First-principles data

GW (G0W0 from HSE06) run on M'-YTaO4 [P2/c], As substituting for Ta, 1 in 4 finished: calculated largest energy gap near the Fermi level = 6.573 eV, calculated HOMO-LUMO gap = 6.573 eV [lab value: YTaO4 (P2/c): optical gap = 5.1 eV (at an unstated temperature, from absorption and luminescence, on a powder)]
DFT-HSE06 run on GeBi4Te7 [P-3m1] finished: calculated largest energy gap near the Fermi level = 0.905 eV, calculated HOMO-LUMO gap = 0.905 eV [lab value: band gap = 0.17 eV (layered, alternating Bi2Te3 quintuple and GeBi2Te4 septuple layers, PbBi4Te7 type, single crystal, 23 K, ARPES)]
optPBE-vdW run on RhSbS3, ultrathin sheet finished: calculated largest energy gap near the Fermi level = 0.339 eV, calculated HOMO-LUMO gap = 0.339 eV
r2SCANh run on HfSnS2Se2 [C2] finished: calculated largest energy gap near the Fermi level = 0.781 eV, calculated HOMO-LUMO gap = 0.781 eV
DFT-HSE06 run on double perovskite Ba2InSbO6, Ge substitutional on In, substituted fraction x = 1/4 finished: calculated largest energy gap near the Fermi level = 1.691 eV, calculated HOMO-LUMO gap = 0.000 eV
N12 run on ordered SrHf0.75Ti0.25O3 [P-1], As substitutional on O (site 5 of 6), substituted fraction x = 1/24 (remark: doubtful) finished: calculated largest energy gap near the Fermi level = 0.702 eV
PBE0 run on ordered In0.375Ga0.625P0.25As0.75 [P1] finished: calculated largest energy gap near the Fermi level = 1.481 eV, calculated HOMO-LUMO gap = 1.481 eV
TASK run on BaMgSiS4 [P21/m], Al substituting for Mg, 1 in 4 finished: calculated largest energy gap near the Fermi level = 1.838 eV, calculated HOMO-LUMO gap = 1.696 eV
DFT-HSE06 run on AgGaSe2O8 [C2/m], neutral O vacancy (site 1 of 3), 48-atom cell finished: calculated largest energy gap near the Fermi level = 3.096 eV, calculated HOMO-LUMO gap = 3.096 eV
DFT-PBEsol run on Zn7S4Te3 [R3m], neutral Cu in an interstitial position, supercell of 42 atoms (remark: doubtful) finished: calculated largest energy gap near the Fermi level = 0.214 eV
DFT (LDA) run on AsOF [P21], Se substitutional on O, 12.5% Se-doped finished: calculated largest energy gap near the Fermi level = 3.054 eV, calculated HOMO-LUMO gap = 3.054 eV
B1WC run on ordered SnPtS2.5Se1.5 [Pm] finished: calculated largest energy gap near the Fermi level = 1.435 eV, calculated HOMO-LUMO gap = 1.435 eV
HSE06+D3(BJ) run on ordered MoS1.5Se0.5 [P-6m2], I substitutional on S (site 3 of 3), substituted fraction x = 1/18 finished: calculated largest energy gap near the Fermi level = 0.787 eV, calculated HOMO-LUMO gap = 0.000 eV [lab value: MoS1.5Se0.5 (alloy, P63/mmc): optical gap = 1.79 eV (1 layer, photoluminescence)]
DFT-HSE06 run on TlCr5S8 [C2/m], neutral S vacancy (site 2 of 4), 28-atom cell (remark: not the ground state) finished: calculated largest energy gap near the Fermi level = 0.332 eV, calculated HOMO-LUMO gap = 0.303 eV, net spin magnetisation per cell = 32 μ_B, largest atomic spin magnetic moment = 3.435 μ_B
DFT-HSE06 run on La3CrAlS7 (lanthanum chromium aluminum sulfide) [P63], neutral missing La atom, supercell of 24 atoms finished: calculated largest energy gap near the Fermi level = 1.829 eV, calculated HOMO-LUMO gap = 0.269 eV, net spin magnetisation per cell = 5 μ_B, largest atomic spin magnetic moment = 3.025 μ_B
mBEEF run on Ba4AsSe2Cl [P2/m], S substitutional on As, substituted fraction x = 1/4 finished: calculated largest energy gap near the Fermi level = 1.003 eV, calculated HOMO-LUMO gap = 0.000 eV
B1WC run on ordered SnS1.6Se0.4 [P-3m1], Ge substitutional on Sn (site 1 of 3), substituted fraction x = 1/15 finished: calculated largest energy gap near the Fermi level = 1.440 eV, calculated HOMO-LUMO gap = 1.440 eV [lab value: undoped SnS1.6Se0.4 (alloy, P-3m1): band gap = 1.9 eV (300 K, piezoreflectance)]
DFT-HSE06 run on HfPtS2Se2 [P-3m1], Sb substitutional on Se, substituted fraction x = 1/8 (remark: doubtful: a hybrid seldom loses a moment, so this one has probably kept a false state from its start) finished: calculated largest energy gap near the Fermi level = 0.366 eV, calculated HOMO-LUMO gap = 0.000 eV, net spin magnetisation per cell = 0.000 μ_B, largest atomic spin magnetic moment = 0.000 μ_B
GW (G0W0 from PBEsol) run on ordered Hg0.25Zn0.75Te [Pmn21], S substitutional on Te (site 1 of 3), substituted fraction x = 1/16 finished: calculated largest energy gap near the Fermi level = 1.230 eV, calculated HOMO-LUMO gap = 1.230 eV
DFT-HSE06 run on BeInAlSe4 (beryllium indium aluminum selenide) [I-4], neutral Al antisite on the In site, supercell of 56 atoms finished: calculated largest energy gap near the Fermi level = 2.583 eV, calculated HOMO-LUMO gap = 2.583 eV
LMBJ run on WAlO4 (tungsten aluminum oxide) [C2/m], Mg substitutional on W, 25% Mg-doped finished: calculated largest energy gap near the Fermi level = 0.210 eV, calculated HOMO-LUMO gap = 0.210 eV
DFT-r2SCAN run on InGa6P4As3 [Cm], neutral missing As atom (site 3 of 3), supercell of 42 atoms (remark: doubtful) finished: calculated largest energy gap near the Fermi level = 0.243 eV
optB86b-vdW run on ordered In0.625Ga0.375Se0.5S0.5 [P1] finished: calculated largest energy gap near the Fermi level = 0.397 eV, calculated HOMO-LUMO gap = 0.397 eV
DFT-HSE06 run on Ba3SrNb2O9 (barium strontium niobium oxide) [P-3m1], As substitutional on O (6-fold site), substituted fraction x = 1/18 (remark: doubtful) finished: calculated largest energy gap near the Fermi level = 0.623 eV, net spin magnetisation per cell = 0.500 μ_B, largest atomic spin magnetic moment = 0.194 μ_B